* cubic YNbO4 (F-43m): PBEsol+D3(BJ)-ATM lowest optical phonon at the zone centre (negative if imaginary) 25.99 cm⁻¹, mean electronic relative permittivity 2.347, long-wavelength refractive index (mean over directions) 1.532, birefringence (extraordinary less ordinary index) 0.000
* cubic ordered Hf0.75Zr0.25 (Pm-3m): r²SCAN lowest optical phonon at the zone centre (negative if imaginary) 90.75 cm⁻¹, electron-phonon coupling constant λ 1.036, electrons' mean free path at 300 K 2.283 nm
* monoclinic InSbO4 (C2/m): r²SCAN mean distance from the In site to its 6 nearest neighbours 2.186 Å
* monoclinic ordered AuGaPSb0.5As0.5 (P2): r²SCAN formation energy -0.1 eV/atom
* tetragonal Si2C3 (I-4m2), at 2.5 GPa: DD-r2SCANH computed smallest direct gap 2.817 eV
* tetragonal CoPt8 (I4/mmm): GGA-PBEsol lowest optical phonon at the zone centre (negative if imaginary) 92.62 cm⁻¹
* triclinic CdScAlSe3Te (P1): MACE-MPA-0 (machine-learned potential) lowest optical phonon at the zone centre (negative if imaginary) 48.77 cm⁻¹
* Ga2AlBSb4 (P-42m): HSE volume 26 Å³/atom
* hexagonal MgSn5 (P-62m): LDA volume 25 Å³/atom
* tetragonal NbPt6Sn (P4/mmm): r²SCAN volume 16 Å³/atom
* orthorhombic MgLiVO4 (Cmcm), at 2.5 GPa: r²SCAN volume 10 Å³/atom; vs expt.: MgLiVO4 (Cmcm) at ambient pressure: volume = 10.80 Å³/atom (293 K, diffraction)
* In4AlN5 (R3m): PET-OMAD-S (machine-learned potential) volume 14 Å³/atom
* monoclinic CaGaAlSe2S2 (P2_1), +0.8% biaxial strain in the (010) plane: r²SCAN lowest optical phonon at the zone centre (negative if imaginary) 36.19 cm⁻¹, mean electronic relative permittivity 4.982, long-wavelength refractive index (mean over directions) 2.232
* triclinic Mg6S3OSe2 (P1): mBJ mean electron effective mass 0.34 m_e
* monoclinic WV2S2Se4 (Cm): HSE06+D3(BJ) net magnetic moment 0.2 μB/atom
* orthorhombic MgZn2SSe2 (Cmc2_1): GGA-PBEsol transverse speed of sound in a polycrystal 2.344 km/s, elastic Debye temperature 277.4 K
* monoclinic CuNbO3 (C2/m), -1% biaxial strain in the (001) plane: r²SCAN energy relative to the unstrained cell 0.896 meV/atom, mean in-plane stress, positive in tension -1.073 GPa
* tetragonal Ta2Pd (P4/nmm), +1.5% shear strain between [001] and [100]: HSEsol+SOC density of states within about 0.2 eV of the Fermi level 0.643 states/eV per atom, energy relative to the unstrained cell 1.187 meV/atom, shear stress 1.537 GPa
* monoclinic Rh2Co3Ni (C2/m): HSE (remark: without LO-TO splitting) highest zone-center phonon frequency 275 cm-1
* trigonal YZrAu2Ge2 (P3m1): AM05 density of states within about 0.2 eV of the Fermi level 0.553 states/eV per atom
* trigonal GeS (P3m1), -1% biaxial strain in the (0001) plane: rev-vdW-DF2 lowest optical phonon at the zone centre (negative if imaginary) 232.4 cm⁻¹
* orthorhombic ordered Cd0.5Zn0.5S0.25Se0.75 (Amm2): r²SCAN mean electron effective mass 0.12 m_e
* orthorhombic GaSBr (Pmn2_1): BEEF-vdW shear modulus (Hill average) 10.70 GPa, Young's modulus (Hill average) 25.79 GPa, Poisson's ratio (Hill average) 0.205
* orthorhombic Ge5Si (Imm2): r²SCAN lowest optical phonon at the zone centre (negative if imaginary) 86.20 cm⁻¹, mean lattice thermal conductivity at 300 K 46.84 W/(m K), mean lattice thermal conductivity at 300 K with a single isotope of each element 53.37 W/(m K)
* tetragonal WCo3Al2 (P4/mmm), +0.75% biaxial strain in the (001) plane: HSE volume 12 Å³/atom
* hexagonal LaGeAl (P6_3/mmc): GGA-PBEsol volume 23 Å³/atom; vs expt.: LaGeAl (I41md): volume = 23.23 Å³/atom (diffraction)
* Sr2PdCuN (P4/mmm): MS-B86bl formation energy -0.3 eV/atom
* LiZrSe2 (P-3m1), +1.5% uniaxial strain along [0001], other dimensions held: r²SCAN mean distance to the nearest neighbour 2.740 Å, shortest distance from Li to its first shell of neighbours 2.753 Å, longest distance from Li to its first shell of neighbours 2.753 Å
* orthorhombic YPdCdGe2 (F222): AM05 density of states within about 0.4 eV of the Fermi level 0.254 states/eV per atom
* CsKZnSiTe4 (I222): HSE density 4.542 g/cm³, mean distance to the nearest neighbour 2.805 Å, lattice constant a 7.065 Å, lattice constant b 8.871 Å, lattice constant c 9.052 Å, mean distance from Cs to its 10 nearest neighbours 3.773 Å
* cubic Ti2NbCu (Fm-3m), on the lattice of Ti2NbPd: GGA-PBEsol electron-phonon coupling constant λ 0.497, electrons' mean free path at 300 K 2.927 nm
* cubic CuS (F-43m): SCAN+rVV10 formation energy -0.3 eV/atom; vs expt.: CuS (P63/mmc): formation enthalpy = -53.1 kJ/mol (298 K)